Computed values

According to PBEsol, tetragonal cesium strontium chloride in P4/mbm has an average volume per atom of 34.3 Å3/atom.
At the r2SCAN+SOC level, Nb6C2ON3 in Cm (-1.2% biaxial strain in the (001) plane) shows an average volume per atom of 11.5 Å3/atom.
At the HSE06 level, cubic HfAuMg2 in F-43m shows an average volume per atom of 19.2 Å3/atom.
According to PBEsol, Ti3Ir2Ga3 in P-62m has an average volume per atom of 15.5 Å3/atom.
According to PET-OMat-S (machine-learned potential), trigonal HfZr4VN6 in P3m1 (remark: not the ground state) has an average volume per atom of 11.5 Å3/atom.
According to PET-OMat-S (machine-learned potential), Hg5S2Se2Te in I-4m2 has an average volume per atom of 30.4 Å3/atom.
At the PET-OMat-S (machine-learned potential) level, orthorhombic Ti2AgAl3 in Cmmm shows an average volume per atom of 16.3 Å3/atom.
According to optB88-vdW, tetragonal LiAgZnBr4 in I-4 has an average volume per atom of 28.2 Å3/atom.
According to r2SCAN+D3(BJ), Mg2Zn3SSe4 in R3m (-1.6% biaxial strain in the (10-10) plane) has an average volume per atom of 22.6 Å3/atom.
At the vdW-DF2 level, monoclinic Zr3TiP2Te4 in Pm shows an average volume per atom of 27.4 Å3/atom.
At the PBEsol level, tetragonal AuCu2VSe4 in P-42m shows an average volume per atom of 22.5 Å3/atom.
According to PBEsol, Be2STe in I-42d (+3.6% biaxial strain in the (001) plane) has an average volume per atom of 18.4 Å3/atom.
According to LDA, tetragonal CdZn2S2Se in I-4m2 has an average volume per atom of 21.1 Å3/atom.
At the PBEsol+D3(BJ) level, hexagonal CaCuP in P6_3/mmc shows an average volume per atom of 17.1 Å3/atom.
According to WC, monoclinic Ca4CdCuO6 in C2/m (remark: doubtful) has an average volume per atom of 13.1 Å3/atom.
At the LDA level, NbNi6Cd in P4/mmm shows an average volume per atom of 11.8 Å3/atom.
At the HSE06 level, orthorhombic Si4GeSn3 in Cmm2 shows an average volume per atom of 25.4 Å3/atom.
According to HSE12s, VZrTa2Ge2 in I4mm has an average volume per atom of 17.4 Å3/atom.
According to HISS, VW in P21/m has an average volume per atom of 14.4 Å3/atom.
According to r2SCAN+D3(BJ)-ATM, stannite Ag2ZnGeS4 has an average volume per atom of 21.2 Å3/atom.
In the lab, SrTiO3 (Pm-3m) shows a volume of 11.91 Å³/atom (diffraction). According to rigid-ion Morse (force field), orthorhombic STO in Imma (remark: doubtful) has an average volume per atom of 12.1 Å3/atom.
According to HSE06, Ti2GaAl3 in R-3m has an average volume per atom of 15.6 Å3/atom.
At the PBEsol level, orthorhombic La2Al2O2Se3S in Pmc2_1 shows an average volume per atom of 19.0 Å3/atom.
According to MS-B86bl, trigonal Ag2AsGaO4 in P-3m1 has an average volume per atom of 13.4 Å3/atom.